With GFN1-xTB (tight binding), we obtain for V₂Ti₃CN₄ (space group R-3m) (+1.2% [11-20] uniaxial strain) a volume of 8.5 Å³/atom.
Calculations on Ta (space group Im-3m) ((110)-plane biaxial strain: +4.5%) with optB88-vdW yield a volume of 18.8 Å³/atom. Measurements on unstrained Ta (Im-3m) find a volume of 18.06 Å³/atom (diffraction).
With PET-MAD-S 1.6 (machine-learned potential), we obtain for Li₅Sb (space group R32) a volume of 18.2 Å³/atom.
Calculations on Sr2ZrTiO6 (space group Pmm2) with rigid-ion Morse (force field) (remark: doubtful) yield a volume of 13.3 Å³/atom.
With r2SCAN, we obtain for Zr₃HfS₈ (space group I-42m) (at 1 GPa) a volume of 20.7 Å³/atom.
With PET-MAD-S 1.6+D3(BJ) (machine-learned potential), we obtain for trigonal Se (remark: doubtful: it relaxed to a cell whose proportions differ from the given one's by over 8%) a volume of 27.6 Å³/atom. In the lab, Se (P3221) shows a volume of 27.26 Å³/atom (diffraction).
With PET-OMAD-S+D3(BJ) (machine-learned potential), we obtain for SiGe5N8 (space group Pm) (-1% biaxial strain in the (010) plane) a volume of 11.7 Å³/atom.
Calculations on PtWSe₄ (space group P2/m) (at 1.5 GPa) with LDA yield a volume of 19.7 Å³/atom.
With MACE-MPA-0 (machine-learned potential), we obtain for CdZn₃Te₄ (space group P6₃mc) a volume of 31.5 Å³/atom.
With Stillinger-Weber (force field), we obtain for Hg₂Cd₃S₃Se₂ (space group R3m) a volume of 26.1 Å³/atom.
Calculations on ReNbS₄ (space group P-6m2) (at 2 GPa) with rev-vdW-DF2 yield a volume of 17.7 Å³/atom.
With PBE, we obtain for ZrHfPb₂O₆ (space group P4/mmm) (at 8 GPa) a volume of 13.9 Å³/atom.
Calculations on GaIn₃P₄ (space group Pmm2) with MACE-MPA-0 (machine-learned potential) yield a volume of 25.2 Å³/atom.
Calculations on OsRuB4 (space group Pmm2) (-2% biaxial strain in the (001) plane) with MACE-MPA-0 (machine-learned potential) yield a volume of 8.7 Å³/atom.
With MS2, we obtain for zinc-blende SiSn a volume of 27.0 Å³/atom.
Calculations on Al₂CoIr (space group P4/mmm) (+1.2% [001] uniaxial strain) with CHGNet 0.3.0 (machine-learned potential) yield a volume of 12.7 Å³/atom.
With PBE, we obtain for TiHf₃N₄ (space group Cmmm) ((100)-plane biaxial strain: -2%) a volume of 10.9 Å³/atom.
With PBE, we obtain for AlScN₂ (space group P3m1) (at 6 GPa) a volume of 12.1 Å³/atom.
With LDA, we obtain for PbCd4S5 (space group C2/m) a volume of 20.1 Å³/atom.
Calculations on RuSi (space group P63/mmc) with PET-OMAD-S (machine-learned potential) yield a volume of 13.9 Å³/atom.
Calculations on LiCrSi2O6 (space group C2/c) (spins alternating (001) planes) with PBE yield a volume of 10.5 Å³/atom. When LiCrSi2O6 (C2/c) is measured, the volume is 10.15 Å³/atom (335 K, diffraction).
Calculations on CuGeO₂ (space group P4/nmm) with LDA yield a volume of 12.5 Å³/atom.
Calculations on ScZnAlC2 (space group P-4m2) (at 4 GPa) with MACE-MPA-0 (machine-learned potential) yield a volume of 13.1 Å³/atom.
With GFN1-xTB (tight binding), we obtain for zinc-blende GaP (space group F-43m) a volume of 22.5 Å³/atom. As measured, GaP (F-43m) has a volume of 20.24 Å³/atom (diffraction).